Calculated properties

Q: What does revPBE+SOC give for a sheet of Sb (remark: doubtful: so small a gap may close between the k-points)?
A: The theoretical band gap is 0.05 eV.

Task: estimate the HSE06 result for KCuH₃ (I4/mcm) (ε_biax = -1.5% in the (001) plane).
Answer: theoretical band gap 0.00 eV

Task: estimate the HSE06@PBE result for 8H-SiC (P63mc).
Answer: theoretical band gap 2.71 eV
Experiment gives it a band gap of 2.8 eV (8-layer polytype, optical).

Q: What does HSE06@PBE give for SnGeSeTe (Pmn21) (+1.5% uniaxial strain along [100])?
A: The theoretical band gap is 0.69 eV.

Q: What does AM05 give for ordered Ge₁.₅Si₁.₅N₄ (R3) (+1.5% shear deformation between [0001] and [112̄0])?
A: The theoretical band gap is 3.06 eV.

Q: What does PBEsol give for ordered Cd₀.₂₅Zn₀.₇₅O (Cm) (under uniaxial strain of +1% in the [100] direction)?
A: The theoretical band gap is 0.23 eV.
Measurements on Cd0.25Zn0.75O (alloy, P63mc) find a band gap of 2.46 eV (film, near-band-edge luminescence).

Q: What does PBEsol give for PbFe₂HfO₆ (P4/mmm) (6 GPa)?
A: The theoretical band gap is 0.00 eV.

Task: estimate the rSCAN result for Sc₆BiSb (P6̄m2).
Answer: theoretical band gap 0.00 eV

Q: What does AM05 give for AlGa₄P₃As₂ (R3m)?
A: The theoretical band gap is 1.25 eV.

Task: estimate the LDA result for WMoS₂Te₂ (P6̄m2) (ε_biax = +0.8% in the (101̄0) plane).
Answer: theoretical band gap 0.00 eV

Task: estimate the HSE06@PBE result for SeS2 (C2) (at 2 GPa).
Answer: theoretical band gap 1.75 eV

Q: What does LAK give for Li₂TaNbO₆ (P4/m) (1.5 GPa)?
A: The theoretical band gap is 2.65 eV.

Q: What does LDA give for Cd6As3P (R-3m)?
A: The theoretical band gap is 0.00 eV.

Task: estimate the r2SCAN result for CdZnAsI (R3m) (ε_biax = -1% in the (0001) plane) (remark: doubtful: so small a gap may close between the k-points).
Answer: theoretical band gap 0.08 eV

Task: estimate the HSE06 result for GeGa2Sb2Se7 (P3m1).
Answer: theoretical band gap 0.39 eV

Task: estimate the GW (G₀W₀@PBE) result for GaAl2Sb3 (P3m1) (+0.8% biaxial strain in the (10-10) plane).
Answer: theoretical band gap 0.98 eV

Q: What does HSE06@PBE give for Ga₃PAs₂ (P3m1)?
A: The theoretical band gap is 1.76 eV.

Q: What does PBEsol give for Zr₃SnO₈ (R3̄)?
A: The theoretical band gap is 3.31 eV.

Q: What does PBE0@PBE give for ZrO2 (P42/nmc) (+1% uniaxial strain along [110])?
A: The theoretical band gap is 6.70 eV.
In experiments on unstrained ZrO2 (tetragonal, P42/nmc), the band gap is 5.8 eV.

Q: What does r2SCAN give for ordered InP₀.₂₅As₀.₇₅ (Pmm2)?
A: The theoretical band gap is 0.53 eV.

Q: What does HSE06@PBE give for rock-salt GaN (Fm3̄m) (under uniaxial strain of +1.6% in the [111] direction)?
A: The theoretical band gap is 1.28 eV.
Experimentally, unstrained GaN (P63mc) has a band gap of 3.39 eV (bulk).

Q: What does HSE06 give for ordered Ge₀.₂₅Si₀.₇₅O₂ (P2/m)?
A: The theoretical band gap is 5.78 eV.

Q: What does HSE06 give for a 2D sheet of Hf₂TiS₃Se₃ (at the lattice parameters of Hf₂ZrS₃Se₃)?
A: The theoretical band gap is 1.25 eV.

Task: estimate the PBE result for TaNbO5 (I4mm).
Answer: theoretical band gap 1.32 eV